AsGa2P in R3m, at the lattice parameters of In2PAs; SevenNet-0+D3(BJ) (machine-learned potential) (remark: without LO-TO splitting); highest optical phonon frequency at Γ 268 cm-1
Al2LaO6Y in I-42m, ε_biax = +3% in the (100) plane, all other strains zero; r²SCAN+D3(BJ); electron effective mass m* 0.66 mₑ
AlN2Y in C2; rSCAN; direction-averaged hole mass mh (harmonic mean) 0.499 mₑ
GeSi in Pmma; PBEsol; mean atomic volume 21.3 Å^3/atom
GeSi3O8 in P3; SevenNet-0 (machine-learned potential); mean atomic volume 16.7 Å^3/atom
ZrWMo2N4 in P-3m1; PET-OMat-S (machine-learned potential) (remark: without LO-TO splitting); highest optical phonon frequency at Γ 792 cm-1
FeSi in P213, on the lattice of OsSi; PET-OMat-S (machine-learned potential); K0 24 GPa [expt.: unstrained FeSi (B20, P213): bulk modulus 160 GPa (powder, neutron diffraction)]
MgAlCH in P4/mmm, under uniaxial strain of +1.5% in the [110] direction, other dimensions fixed; RPBE; lowest optical-branch frequency at the BZ center (negative for an imaginary mode) 184.3 cm-1
CoIr7Ti4 in C2/m; MACE-MPA-0 (machine-learned potential); mean atomic volume 15.5 Å^3/atom
ReW in Cmmm, -2% (100) biaxial strain; PBE (remark: doubtful: differences from other cells or methods may come from unequal k-meshes, smearings or other settings; without LO-TO splitting); highest optical phonon frequency at Γ 213 cm-1
Se2Ta in P6_3/mmc, +1.5% (0001) biaxial strain; PBE+D3(BJ); mean atomic volume 22.0 Å^3/atom [expt.: unstrained Se2Ta (P63/mmc): volume 21.58 Å³/atom (diffraction)]
Mo3S8W in P-6m2; PBE+D3(BJ); mean atomic volume 17.3 Å^3/atom
KNbWO6 in Imma; PBE; theoretical Eg (direct) 3.092 eV
NbWMo2S8 in Pmm2; r²SCAN+D3(BJ); heat of formation -1.08 eV/atom
GePtSeTe in P4/mmm; PBEsol; K0 96 GPa
Mo2Se6W in P3m1, at the lattice parameters of WMo2S6; PBE0@PBE; theoretical Eg 1.64 eV